DFT results

Within PBEsol, InSe (Pnnm) is found to have a bulk elastic modulus of 32 GPa. Experiment gives InSe (3-layer polytype, R3m) a bulk modulus of 35 GPa (ultrasonic measurement).
Li6GeWS8 (P-42m) was studied in PBE, where its bulk elastic modulus equals 9 GPa.
Within PBEsol, GeNiSi (F-43m, no. 216) is found to have a bulk elastic modulus of 138 GPa.
Within PBEsol, wurtzite cadmium telluride (hexagonal wurtzite as starting point) is found to have a bulk elastic modulus of 42 GPa. In the lab, CdTe (zincblende, F-43m) shows a bulk modulus of 42.5 GPa (ultrasonic).
Within MACE-MPA-0 (machine-learned potential), Pb2HfTiO6 (Imm2) is found to have a bulk elastic modulus of 116 GPa.
Within PBEsol, δ-tungsten mononitride (P-6m2, no. 187) is found to have a bulk elastic modulus of 407 GPa. Measurements on it find a bulk modulus of 383 GPa.
PtCo2NiB4 (Pm, no. 6) was studied in MACE-MPA-0 (machine-learned potential), where its bulk elastic modulus equals 279 GPa.
strontium hafnate (SrHfO3) (Pm-3m, no. 221) (same cell size and shape as SrMoO3) was studied in PET-OMat-S (machine-learned potential), where its bulk elastic modulus equals 203 GPa.
Within PET-OMat-S (machine-learned potential), Na2HfWO6 (C2, no. 5) is found to have a bulk elastic modulus of 67 GPa.
Au2BiAlO4 (P-3m1, no. 164) was studied in MACE-MPA-0 (machine-learned potential), where its bulk elastic modulus equals 113 GPa.
Within PBE+D3(BJ), 1T-titanium diselenide (P-3m1, no. 164) is found to have a bulk elastic modulus of 44 GPa.
L12 Pt3In (Pm-3m) was studied in CHGNet 0.3.0 (machine-learned potential), where its bulk elastic modulus equals 184 GPa.
InGaSeTe (R3m, no. 160) was studied in LDA, where its bulk elastic modulus equals 28 GPa.
Ni3Au2Cd3 (Pmmm, no. 47) was studied in SevenNet-l3i5 (machine-learned potential), where its bulk elastic modulus equals 125 GPa.
Within PBEsol, fluorite-type nickel disilicide is found to have a bulk elastic modulus of 158 GPa.
InGaAl2Sb4 (Pmm2, no. 25) was studied in LDA, where its bulk elastic modulus equals 54 GPa.
Sc2GaAlO6 (R3, no. 146) was studied in MACE-MPA-0 (machine-learned potential), where its bulk elastic modulus equals 175 GPa.
ordered Ta0.5Nb0.5Se4 (P422, no. 89) was studied in PBE, where its bulk elastic modulus equals 48 GPa.
Within WC, WC-type hafnium nitride is found to have a bulk elastic modulus of 256 GPa. Experiment gives HfN (rock salt, Fm-3m) a bulk modulus of 306 GPa.
SnSi2 (Imma, no. 74) (same cell size and shape as GeSi2) was studied in GFN1-xTB (tight binding), where its bulk elastic modulus equals 118 GPa.
Within PET-OMAD-S+D3(BJ) (machine-learned potential), Sc5AlN6 (P-6m2, no. 187) is found to have a bulk elastic modulus of 176 GPa.
ordered Si1.5Ge0.5C (P3m1, no. 156) was studied in PET-MAD-S 1.6 (machine-learned potential), where its bulk elastic modulus equals 148 GPa.
LiYNCl (R3m, no. 160) was studied in PET-OMat-S+D3(BJ) (machine-learned potential), where its bulk elastic modulus equals 59 GPa.
Within PET-OMat-S+D3(BJ) (machine-learned potential), Mg3Bi2 (P-3m1) (on the lattice of Mg3Sb2) is found to have a bulk elastic modulus of 59 GPa. In the lab, unstrained Mg3Bi2 (trigonal CaAl2Si2-type, P-3m1) shows a bulk modulus of 37 GPa (300 K, equation of state fit to powder XRD).